First-principles data

ZnMg2BeSeTe3 (Amm2, orthorhombic) by r2SCAN meta-GGA → mh* (harmonic average over directions) 0.391 m0
SrSbBiO6 (P312) by DFT (PBEsol) → electron effective mass 0.43 m0
Li3Te (Pm-3m, cubic) by DFT-LDA (remark: doubtful) → average Fermi velocity 7.652 10⁵ m/s
AlInCuLiSe4 (I-4, tetragonal) by WC → electron effective mass 0.15 m0
bismuth tin oxide (Bi2Sn2O7) (C2/m, monoclinic) by PBEsol+D3 (remark: doubtful: it includes the strain energy of another functional's geometry) → heat of formation -1.40 eV per atom
Ba2Mg3Ge (R-3m) by DFT-LDA → density of electronic states g(E) within roughly 0.2 eV on either side of the Fermi level 0.655 states/eV per atom
Zr2N (P4_2/mnm, tetragonal) by DFT (PBEsol) → single-crystal elastic constant C33 379.4 GPa, single-crystal elastic constant C44 125.7 GPa, ν (Hill average) 0.303
AlYLuMg (F-43m, cubic) by r2SCAN meta-GGA → cell volume per atom 24.0 Å³/atom
AlCo2La (R-3m, rhombohedral) by HSE12s → lowest zone-center optical phonon frequency (negative if imaginary) -91.97 1/cm
Pd2SrP2 (P4/mmm, tetragonal) by DFT (PBEsol) → lowest zone-center optical phonon frequency (negative if imaginary) 104.3 1/cm, e-ph resistivity at 300 K (I ∥ ab) 25.59 uOhm cm, phonon-limited resistivity along the c axis at 300 K 29.80 uOhm cm, electron-phonon coupling parameter 0.787, electron MFP at 300 K 10.16 nm [measured: Pd2SrP2 (I4/mmm): electron–phonon coupling constant = 0.42 (single crystal, by McMillan's formula)]
ordered SnSi1.5Ge0.5C2 (R3m, rhombohedral), under 1.5 GPa pressure by HSEsol → density of electronic states g(E) within roughly 0.2 eV on either side of the Fermi level 0.085 states/eV per atom
ordered Al0.5In0.5GaO3 (Cm, monoclinic) by r2SCAN+D3(BJ) → calculated E_gap 2.99 eV
AsNO (P32) by PET-OMat-S+D3(BJ) (machine-learned potential) → κl,avg (300 K) 10.85 W m-1 K-1, basal-plane (⊥ c) lattice thermal conductivity at T = 300 K 8.643 W m-1 K-1, c-axis κ_lat at 300 K 15.26 W m-1 K-1, direction-averaged lattice contribution to the thermal conductivity at 300 K with every element isotopically pure 10.86 W m-1 K-1
AcScTeO6 (P312), -1% uniaxial strain along [0001] by DFT (PBEsol) → elastic strain energy 0.575 meV/atom, σ (uniaxial, tension positive) -1.055 GPa
zinc-blende GaN (F-43m), +3% biaxial strain in the (110) plane by DFT (PBEsol) → elastic strain energy 23.70 meV/atom, average in-plane stress (σxx + σyy)/2 (tensile > 0) 11.30 GPa
Pb2SnO4 (P1, triclinic) by DFT-LDA → cell volume per atom 16.8 Å³/atom
MoW5N6 (P3m1, trigonal) by HSE06 hybrid DFT → cell volume per atom 11.5 Å³/atom
Au2Cs3I (Immm, orthorhombic), uniaxial [001] strain of -3%, laterally clamped by MN12-SX → calculated Eg (direct) 2.866 eV
TaRbAs2 (I-42d, tetragonal) by HSE06 hybrid DFT → calculated Eg (direct) 0.857 eV
TaHf3C (Pm-3m, cubic) by SOGGA (remark: without LO-TO splitting) → highest-frequency Γ mode without LO–TO splitting 571 1/cm
PtB2 (Pmmn) by TM → density of electronic states g(E) within roughly 0.2 eV on either side of the Fermi level 0.323 states/eV per atom
GaAl2Ag3Sc3Li3 (Imm2, orthorhombic) by DFT (PBEsol) → incompressibility 83 GPa
Mg2SrTeO6 (R-3, rhombohedral) by r2SCAN meta-GGA (remark: doubtful: two programs disagree under PBEsol) → birefringence n∥ − n⊥ relative to the optic axis 0.050
Ga3AlSbP2N (Pmm2) by r2SCAN+SOC → heat of formation -0.40 eV per atom
AlYLaAg (F-43m, cubic) by AM05 → cell volume per atom 25.3 Å³/atom
CdBaO2 (P3_121, trigonal), at the lattice parameters of BaZnO2 by r2SCAN+D3(BJ) → calculated Eg (direct) 2.489 eV
BiSbP2S2 (P1) by PBEsol+D3(BJ) (remark: doubtful: it includes the strain energy of another functional's geometry) → enthalpy of mixing ΔH_mix from the P1 end members SbPS and BiPS 15.62 meV/atom
ordered HgSn0.5Si0.5As2 (I-4, tetragonal), under biaxial strain of -1% in the (001) plane by DFT-LDA → cell volume per atom 25.2 Å³/atom
ordered Al0.5Ga0.5P0.25As0.25Sb0.5 (Amm2, orthorhombic) by r2SCAN meta-GGA → ρ 4.473 g cm⁻³, mean nearest-neighbour distance 2.490 Å, length of lattice vector a 4.145 Å, b lattice parameter 8.287 Å, unit-cell parameter c 11.73 Å, average distance between Ga and its 4 nearest neighbours 2.541 Å
potassium hexafluorotantalate(V) (KTaF6) (Fm-3m, cubic) by MS2 → calculated E_gap 6.85 eV
Ru2NiAl3 (P-3m1), at 7.5 GPa by WC+SOC → density of electronic states g(E) within roughly 0.2 eV on either side of the Fermi level 0.224 states/eV per atom
SnAgKCl6 (P312, trigonal) by PET-OMat-S (machine-learned potential) → modulus of rigidity (Hill average) 4.00 GPa, polycrystalline Young's modulus (Hill) 10.89 GPa, single-crystal elastic constant C11 25.00 GPa, single-crystal elastic constant C12 16.35 GPa, single-crystal elastic constant C13 8.15 GPa, single-crystal elastic constant C33 13.46 GPa